compound	symmetry	case	functional	result	experimental value
Zr3O	R-3c	-	GGA-PBEsol	shear modulus μ 62 GPa; Young modulus 163 GPa	-
LiInSn2Se6(010) surface	Cc	-	r²SCAN	specific surface energy 0.32 J/m²	-
columbite magnesium metaniobate	-	-	HSE	theoretical Eg^dir 5.20 eV; theoretical band gap including spin-orbit coupling 5.20 eV	optical gap = 4.2 eV (single crystal, 15 K, optical absorption edge)
lanthanum gallium garnet	Ia-3d	-	r²SCAN	crystal density 6.26 g cm⁻³; formation energy ΔEcp relative to the most competing phases -1 meV/atom; cohesive energy per atom 5.75 eV per atom	-
ScGa2S4	R-3m	-	r²SCAN	logarithmic average phonon frequency ω_log in r2SCAN 17.2 meV; λL (clean limit, r2SCAN) 101 nm; intrinsic coherence length ξ0 from r²SCAN 142 nm; superconducting gap variation over the Fermi surface (r2SCAN) 45 %; r2SCAN-calculated λ × mean-squared phonon energy 290 meV²	-
La2Pt3Si5	Ibam	-	r²SCAN	r2SCAN plasma frequency 3.02 eV; ρ(300 K) for 8 nm × 8 nm wire from r2SCAN 58.5 μΩ·cm; ρph(77 K) from Ziman's formula with r2SCAN 6.40 μΩ·cm; τ_Drude (300 K, r2SCAN) 12.2 fs; temperature coefficient of the phonon-limited resistivity at room temperature in r2SCAN 0.380 % per K; resistivity anisotropy ρ_max/ρ_min (r2SCAN) 2.73	-
Ag2GaBO4	I-4	-	r2SCAN+rVV10	B0 158 GPa	-
Hf5Rh2In4	Pbam	-	r²SCAN	B0 125 GPa	-
Cu3NbO4	I-42m	-	HSE	theoretical Eg^dir 1.44 eV	-
Hg5Pb(102) surface	Pmmn	-	r2SCAN+rVV10	specific surface energy 0.44 J/m²	-
ZrSiO3	R-3	temperature: 300	GGA-PBEsol	lattice thermal conductivity κl parallel to c at room temperature from Boltzmann transport calculations with the PBEsol functional 7.17 W/(m K)	-
HfZr2C3	P-3m1	-	r²SCAN	intrinsic resistivity at 300 K 16.2 μΩ·cm	-